First-principles data

At the PBEsol level, Ni2CoB3 (space group C2/m, #12) shows a volume of 8 Å³ per atom.
According to PET-OMat-S+D3(BJ) (machine-learned potential), BiBr3 (space group C2/m) has a volume of 35 Å³ per atom. Measurements on BiBr3 (C2/m) find a volume of 36.37 Å³/atom (diffraction).
At the PBEsol level, Ga2PdLi (space group P4/mmm, #123) (P4/mmm order with 33% unlike pairs) shows a density of states N(E) averaged over approximately E_F ± 0.4 eV of 0.278 states/eV per atom and an energy per atom referenced to the Fm-3m atomic arrangement of 69.01 meV atom⁻¹.
According to PBEsol, Cu (space group R-3m) has a volume of 11 Å³ per atom. Measurements on Cu (Fm-3m) find a volume of 11.49 Å³/atom (180 K, diffraction).
At the PBEsol level, B2NAs (space group P3m1) shows a ρ of 4.742 g/cc, a mean distance to the closest neighbouring atom of 1.721 Å, a length of lattice vector a of 2.988 Å, a c of 5.008 Å and a mean As-site bond distance (CN = 4) of 1.970 Å.
At the SevenNet-l3i5 (machine-learned potential) level, Ni2CoRu (space group F-43m, #216) (remark: without LO-TO splitting) shows a highest optical phonon frequency at Γ of 242 1/cm.
According to LDA, Fe2Pd (space group P-3m1, #164) has a calculated band-gap energy of 0.0 eV.
At the PBEsol level, ZnHgAsBr (space group R3m, #160) (on the lattice of CdZnAsBr) shows a density of states N(E) averaged over approximately E_F ± 0.2 eV of 0.138 states/eV per atom.
At the Stillinger-Weber (force field) level, Zn2STe (space group R3m) shows a shear modulus (VRH average) of 36.48 GPa, an aggregate Young's modulus Y (VRH) of 97.03 GPa, a single-crystal elastic constant C11 of 175.2 GPa, a single-crystal elastic constant C12 of 85.68 GPa, a single-crystal elastic constant C13 of 58.40 GPa and a single-crystal elastic constant C33 of 123.1 GPa.
According to PBE, Sc2YN3 (space group Immm, #71) (at 4 GPa) has a length of lattice vector a of 3.261 Å, a b-axis length of 4.643 Å, a c of 9.806 Å, a ρ of 4.941 g/cc, a mean distance to the closest neighbouring atom of 2.264 Å and a shortest center-to-vertex distance in the Y coordination polyhedron of 2.321 Å.
According to r2SCAN+rVV10, LiSb2GaSe5 (space group P3m1, #156) has a density of states N(E) averaged over approximately E_F ± 0.2 eV of 0.212 states/eV per atom.
According to HSEsol, CrLi2O3 (space group Cc, #9) has a magnetic moment of 0.3 μB per atom.
At the PBE level, In5N2Sb3 (space group I-4m2, #119) (+1.6% biaxial strain in the (001) plane) shows a length of lattice vector a of 4.206 Å, a c of 30.62 Å, a ρ of 5.931 g/cc, a mean distance to the closest neighbouring atom of 2.517 Å, a shortest center-to-vertex distance in the N coordination polyhedron of 2.323 Å and a longest N–X distance (X = first-shell neighbor) of 2.341 Å.
At the PBE level, PbBaPI (space group Pmm2, #25) shows a formation energy of -0.7 eV/atom.
At the PBE+D4+SOC level, Hg2STe (space group P-4m2, #115) (+1.5% uniaxial strain along [001], other dimensions held) shows an elastic strain energy of 1.138 meV atom⁻¹ and a longitudinal stress in uniaxial tension (+) or compression (−) of 0.829 GPa.
According to PBEsol, clinoenstatite (MgSiO3) has a formation energy of -2.9 eV/atom. In the lab, it shows a formation enthalpy of -1550 kJ/mol (298 K, Kubaschewski's thermochemical tables).
At the r2SCAN level, AlMoB MAB phase (at 5 GPa) shows a density of states N(E) averaged over approximately E_F ± 0.2 eV of 0.210 states/eV per atom.
At the r2SCAN level, a sheet of TiSnS2Se2 shows a formation energy of -0.9 eV/atom.
According to MACE-MPA-0 (machine-learned potential), VCu2Sn (space group Ama2) (remark: without LO-TO splitting) has a highest optical phonon frequency at Γ of 215 1/cm.
At the PBE level, LiCuTa2O6 (space group R32) (remark: doubtful: it includes the strain energy of another functional's geometry) shows a formation energy of -2.3 eV/atom.
According to GFN1-xTB (tight binding), GeSi2N4 (space group Pm, #6) (-3% biaxial strain in the (100) plane) has a volume of 11 Å³ per atom.
According to MACE-MPA-0 (machine-learned potential), ReMoSe4 (space group P2_1/m, #11) (remark: doubtful: it includes the strain energy of another functional's geometry) has a formation energy of -0.4 eV/atom.
According to HSE03, a sheet of SnBiScSe4 (remark: doubtful) has a valence band maximum below the vacuum level of 6.3 eV.
According to PBEsol+SOC, Li3NaH4 (space group Pmmm, #47) has a calculated smallest valence-to-conduction band gap at the same k-point of 3.280 eV.
According to r2SCAN, In3Cu5O4 (space group C2/m) has a volume of 16 Å³ per atom.
At the PET-OMAD-S (machine-learned potential) level, In2O (space group Pn-3m, #224) shows a volume of 21 Å³ per atom.
At the PBE level, wurtzite AlSb shows an orientationally averaged effective hole mass (harmonic average) of 0.194 m0. In the lab, AlSb (F-43m) shows a hole mass of 0.4 m_e.
At the MACE-MPA-0 (machine-learned potential) level, MoSiC2 (space group R3m, #160) shows a volume of 12 Å³ per atom.
At the LAK level, CoPdSi2 (space group P21) (+1% biaxial strain in the (001) plane) shows a density of states N(E) averaged over approximately E_F ± 0.2 eV of 0.416 states/eV per atom.
At the r2SCAN level, V8KO13 (space group P1, #1) shows a magnetic moment of 0.0 μB per atom.
According to PET-OMat-S (machine-learned potential), Al5Cu2Ni3 (space group P4/mmm, #123) (-3% uniaxial strain along [110]) has a volume of 12 Å³ per atom.
At the PBEsol level, an atomically thin sheet of TaNBr (remark: doubtful) shows a work function of 4.8 eV.